GGA-PBEsol gives cesium hexachloroplutonate(IV) (P-3m1) (remark: without LO-TO splitting) a top optical phonon of 290 cm-1.
PET-OMAD-S (machine-learned potential) predicts that Pt2SSe (P-4m2) (remark: without LO-TO splitting) has a top optical phonon of 417 cm-1.
GGA-PBEsol predicts that Cd2P3SbSn2 (C2) (+4.5% biaxial strain in the (010) plane, other dimensions held) (remark: without LO-TO splitting) has a top optical phonon of 282 cm-1.
HSE06+D3(BJ) predicts that HgHBr (P1) (remark: without LO-TO splitting) has a top optical phonon of 4334 cm-1.
GGA-PBEsol predicts that MgCd2ZnO4 (Imma) (remark: without LO-TO splitting) has a top optical phonon of 486 cm-1.
r²SCAN predicts that CuIn4SSb4 (R3m) (on the lattice of CdIn4Sb4S) (remark: without LO-TO splitting) has a top optical phonon of 290 cm-1.
r2SCAN+rVV10 gives hafnium(IV) selenide (R-3m) (on the lattice of TiSe2) (remark: without LO-TO splitting) a top optical phonon of 247 cm-1.
In experiments on CdS (F-43m), the highest zone-centre phonon is 246 cm⁻¹ (film, 4.1 nm, 100 K, in situ resonant Raman). r²SCAN predicts that wurtzite cadmium monosulfide (P6_3mc) (remark: without LO-TO splitting) has a top optical phonon of 295 cm-1.